DFT results

IrLa₂Ca, (112̄0) thin film, thickness: approx. 8 Å, indexing: ordered cell, substitution: Y for outermost Ca by HISS -> DOS near E_F (about ±0.2 eV) 0.769 states/eV per atom, spin polarization ratio near the Fermi energy 14.62 %, highest spin moment of any atom 0.732 Bohr magnetons
Ni₂Y₂Se [R3̄m] by HISS -> net magnetization 0.12 μ_B/atom
RhIr₆V [P4/mmm], neutral H interstitial defect, relative to the pure elements, supercell of 32 atoms by r²SCAN+SOC (remark: doubtful: it includes the strain energy of another functional's geometry) -> formation energy 0.69 eV
Cu₆Au₅Pt [Immm] by PET-OMat-S (machine-learned potential) -> lowest zone-centre optic mode frequency (negative when imaginary) 62.54 cm^-1
SnAuMg₄ [R3̄m] by r2SCAN -> DOS near E_F (about ±0.4 eV) 0.359 states/eV per atom
CrMoCN [P-3m1], neutral N interstitial, 32-atom cell by r2SCAN -> max. displacement of host atoms 0.710 Å
RhIr₂Fe [I4/mmm], (100) facet, d_slab = 5.7 Å by PET-OMat-S (machine-learned potential) -> surface formation energy 2.70 J/m2
Ga₂Zn₃CdAg₂S₈ [P1], Te-on-S substitution (site 2 of 8), 1 in every 16 substituted by HSE06 -> calculated largest energy gap near the Fermi level 2.387 eV, calculated energy separation between the highest filled and lowest empty states 2.387 eV
Rb2Cu2ZrS4 [C2/m], (010) surface, 5.7 Å film by r2SCAN -> calculated smallest direct gap 0.878 eV
SrRuSb2 [P4/nmm], (100) surface, 10.9 Å film by r2SCAN -> DOS near E_F (about ±0.2 eV) 0.685 states/eV per atom
rubidium hexatitanate [C2/m] by RS-DDH -> calculated largest energy gap near the Fermi level 4.768 eV, calculated energy separation between the highest filled and lowest empty states 4.768 eV
RuO3 [P6322] by PBEsol+DMFT -> largest lasting magnetic moment of any d shell in the paramagnetic regime 0.154 Bohr magnetons, maximum equal-time d-shell moment 1.680 Bohr magnetons, quasiparticle mass enhancement 1.118
rubidium cobalt trichloride [P6₃/mmc] by r2SCAN -> DOS near E_F (about ±0.4 eV) 0.166 states/eV per atom, spin polarization ratio near the Fermi energy -87.68 %, highest spin moment of any atom 2.584 Bohr magnetons [measured: ordered moment = 3.19 μB (for Co, 1.5 K, neutron powder diffraction)]
AsP [C2/m] by r²SCAN+D3(BJ) -> DOS near E_F (about ±0.2 eV) 0.174 states/eV per atom, mean Fermi velocity ⟨v_F⟩ 6.102 10⁵ m/s
Mo₃Si₄Ge₂ [C2] by MACE-MPA-0 (machine-learned potential) -> bulk modulus B_0 221 GPa
Pt₃V₂Se₅Te₅ [P1] by vdW-DF-C09 -> DOS near E_F (about ±0.4 eV) 0.515 states/eV per atom, spin polarization ratio near the Fermi energy 45.25 %, highest spin moment of any atom 1.325 Bohr magnetons
GaCdZnAgTe₄ [Pm] by PBEsol -> cell volume per atom 30.5 A^3/atom
Sn₂CuBa [Cmcm], (001) facet, d_slab = 4.6 Å by LDA (remark: doubtful: it includes the strain energy of another functional's geometry) -> surface formation energy 0.83 J/m2
MgPdGa [Pnma], (100) surface, 5.8 Å film by LDA -> DOS near E_F (about ±0.2 eV) 0.463 states/eV per atom
SnGe₃Se₈ [C2], Si-on-Ge substitution (site 2 of 2), doped with 16.7% silicon by TPSSh -> calculated largest energy gap near the Fermi level 2.457 eV, calculated energy separation between the highest filled and lowest empty states 2.457 eV
GaLiAs₂O₇ [C2], neutral vacancy on the O sublattice (site 1 of 4), relative to the pure elements, supercell of 33 atoms by r²SCAN+D4 -> formation energy 2.83 eV
NbTa₇C₈ [P2/m], B-on-C substitution (site 4 of 4), 1 in every 16 substituted by PBEsol -> substitution energy 0.06 eV
RhNb [P2₁/m], (010) facet, d_slab = 13.6 Å by LDA -> electron work function 4.82 eV
geikielite (magnesium metatitanate), Ag-on-Ti substitution, 1 in every 8 substituted by PBEsol+SOC -> total magnetic moment per cell 0.998 Bohr magnetons, highest spin moment of any atom 0.318 Bohr magnetons, maximum on-site orbital magnetic moment (absolute value) 0.035 Bohr magnetons